Computed values

rSCAN run on ordered PbS0.5Se0.5 (space group P-4m2) finished: calculated electronic band gap = 0.7 eV [observed: PbS0.5Se0.5 (alloy, Fm-3m): band gap 0.33 eV (300 K)]
LAK run on Ba3MgO (space group Pm-3m) finished: calculated electronic band gap = 0.0 eV